Calculations on hexagonal-diamond Ge [P63/mmc] with GFN1-xTB (tight binding) yield an average volume per atom of 24.3 Å³ per atom. As measured, Ge (Fd-3m) has a volume of 22.64 Å³/atom (298 K, diffraction).
With GGA-PBE, we obtain for ordered Sn0.75Ge0.25O2 [P2] ([010] axis strained uniaxially by +2%) an average electron effective mass of 0.12 m0.
With TPSS, we obtain for Pb2ZnTe3 [I4/mmm] (pressure: 1 GPa) a computed E_gap of 0.00 eV.
With r²SCAN, we obtain for TiV2NbO8 [Cmmm] (+2.4% (100) biaxial strain) (remark: doubtful) an E_strained − E_unstrained of 21.51 meV/atom.
Calculations on MgPb2Se2Te [Imm2] with PW91 yield an average volume per atom of 29.4 Å³ per atom.
With GGA-PBE, we obtain for HgZnGaSb2 [P2/m] (pressure: 2 GPa) an electronic DOS in a window of about ±0.2 eV centered on the Fermi energy of 0.397 states/eV per atom.
Calculations on gamma-TiAl [P4/mmm] with MEAM (force field) yield an average volume per atom of 16.5 Å³ per atom.
Calculations on 6H-SiC ([11-20] axis strained by +1%, remaining dimensions unchanged) with GGA-PBE (remark: doubtful: the k-points may have missed a band edge, or a crossing of bands) yield an average electron effective mass of 0.50 m0. When unstrained SiC (6H, P63mc) is measured, the electron mass is 0.61 m_e.
Calculations on SnSi5Ge6 [C2] (+1% (010) biaxial strain) with GFN1-xTB (tight binding) yield a directionally averaged hole effective mass (harmonic mean) of 0.176 m0, an E_strained − E_unstrained of 1.564 meV/atom and a half-trace of the in-plane stress tensor (compression negative) of 1.043 GPa.
With GGA-PBEsol, we obtain for B6N5P [R3] (-1.2% biaxial strain in the (0001) plane) (remark: without LO-TO splitting) a top zone-centre optical mode of 1116 cm-1.
Calculations on ordered W0.5Mo0.5O3 [P4/n] ([100] axis strained uniaxially by -2.25%) with GGA-PBEsol yield a computed E_gap of 0.81 eV.
Calculations on Fe3CoNi [Fmm2] with PET-OMat-S (machine-learned potential) yield a Hill-averaged shear modulus G_H of 60.23 GPa and a Hill Young's modulus E_H of 161.6 GPa.
With GGA-PBEsol, we obtain for Co2Pt3Ni [C2/m] (-0.5% (001) biaxial strain) a lattice parameter along the a axis of 13.64 angstrom, a lattice constant b of 2.654 angstrom, a c-axis lattice parameter of 4.512 angstrom, a crystallographic density D_x of 16.24 g/cm^3, an average nearest-neighbor distance of 2.577 angstrom and a minimum first-shell coordination distance d_min of Co of 2.553 angstrom.
Calculations on BiFe2SbO6 [Cm] with r²SCAN yield a net magnetic moment μ of 1.00 μB/atom.
Calculations on rock salt RbCl [Fm-3m] (+1.5% (001) biaxial strain) with revPBE yield a computed E_gap of 5.27 eV. Experimentally, unstrained RbCl (Fm-3m) has a band gap of 8.3 eV.
Calculations on MgRuPBi [R3m] with SevenNet-0 (machine-learned potential) (remark: without LO-TO splitting) yield a top zone-centre optical mode of 346 cm-1.